| crystal | space group | experimental value | method | result |
|---|---|---|---|---|
| Gd5Ge3C | P6_3/mcm | - | r2SCAN | E_form -0.77 eV atom⁻¹ |
| Li5TiP3 | C2/c | - | r²SCANh | E_form -0.90 eV atom⁻¹ |
| KGaH4 | Cmcm | KGaH4 (Pnma): volume = 15.26 Å³/atom (diffraction) | r2SCAN | mean atomic volume 17.3 A^3/atom |
| GeF4 | I-43m | density = 3.148 g/cm³ (solid) | r²SCAN+rVV10 | ρ 3.38 g/cm³; signed distance to the hull of all other phases (positive above) 36 meV/atom; E_coh 4.03 eV atom⁻¹ |
| ZrNbC2 | R-3m | - | r2SCAN | E_form -0.84 eV atom⁻¹ |
| NaBa2ScO4 | P4/mmm | - | r2SCAN | E_form -2.79 eV atom⁻¹ |
| Ga5O6 | P21/m | - | r2SCAN | magnetic moment per atom 0.00 Bohr magnetons per atom |
| PbMn2O4 | Ama2 | - | r²SCAN+U | maximum atomic magnetic moment μ_max 3.26 μ_B; magnetization 0.00 T; energy of the lowest non-ferromagnetic order relative to the ferromagnetic state -17 meV per magnetic atom |
| La(CN2)Cl | P2_1/m | volume = 15.92 Å³/atom (diffraction) | r²SCAN+rVV10 | mean atomic volume 15.8 A^3/atom |
| NaCu3S3 | P-31m | - | r2SCAN | magnetic moment per atom 0.00 Bohr magnetons per atom |
| Rb2Sr4PbBi2 | I4/mmm | - | HSE06 | theoretical minimum vertical gap between the valence and conduction bands 0.87 eV |
| MnCoIrSi | R-3m | - | r2SCAN | E_form -0.55 eV atom⁻¹ |
| CaCN2 | Cmc2_1 | - | HSE06 | theoretical E_gap 2.79 eV |
| Sr5Fe6O18 | Immm | - | r2SCAN | E_form -2.06 eV atom⁻¹ |
| RbAlGe3O8 | P4_2/m | - | r²SCAN+rVV10 | E_form -2.25 eV atom⁻¹ |
| Mg8Zr2As3Se7 | P-6m2 | - | LDA | E_form -1.16 eV atom⁻¹ |